Rb5Zr2F13 in C2/m, no. 12 | r²SCAN with spin–orbit coupling | SOC-corrected r2SCAN band gap: 7.02 eV
Ba2SiSe4 in Ama2 | r²SCAN with spin–orbit coupling | SOC-corrected r2SCAN band gap: 2.91 eV
CsPb(BF4)Cl2 in P-4m2, no. 115 | r²SCAN with spin–orbit coupling | SOC-corrected r2SCAN band gap: 2.84 eV
RbLiCeCl6 in P-31c, no. 163 | r²SCAN with spin–orbit coupling | SOC-corrected r2SCAN band gap: 1.87 eV
Sc2Te3 in C2/m, no. 12 | r²SCAN with spin–orbit coupling | SOC-corrected r2SCAN band gap: 0.00 eV
BaAuSeF in Cmme, no. 67 | r²SCAN with spin–orbit coupling | SOC-corrected r2SCAN band gap: 1.82 eV
C11H9N5O in P21, no. 4 | r²SCAN with spin–orbit coupling | SOC-corrected r2SCAN band gap: 3.14 eV
C7H9FO2 in C2/c, no. 15 | r²SCAN with spin–orbit coupling | SOC-corrected r2SCAN band gap: 2.81 eV
Cs4SrSn3Br12 in Im-3m | r²SCAN with spin–orbit coupling | SOC-corrected r2SCAN band gap: 1.42 eV
La5As2O10Cl in C2/m, no. 12 | r²SCAN with spin–orbit coupling | SOC-corrected r2SCAN band gap: 3.63 eV
GaSi3C3N in Pm | r²SCAN with spin–orbit coupling | SOC-corrected r2SCAN band gap: 3.03 eV
Na7Ga2P5 in P21/m | r²SCAN with spin–orbit coupling | SOC-corrected r2SCAN band gap: 1.11 eV
BiCl3 in Pnma | r²SCAN with spin–orbit coupling | SOC-corrected r2SCAN band gap: 2.93 eV
willemite (Zn2SiO4) | r²SCAN with spin–orbit coupling | SOC-corrected r2SCAN band gap: 3.49 eV [observed: band gap 5.4 eV (willemite)]
I-Cu2MoS4 in I-42m, no. 121 | r²SCAN with spin–orbit coupling | SOC-corrected r2SCAN band gap: 1.22 eV
Rb2Cd(SeO3)2 in R-3m, no. 166 | r²SCAN with spin–orbit coupling | SOC-corrected r2SCAN band gap: 4.46 eV [observed: band gap 4.75 eV (powder, UV-vis diffuse reflectance)]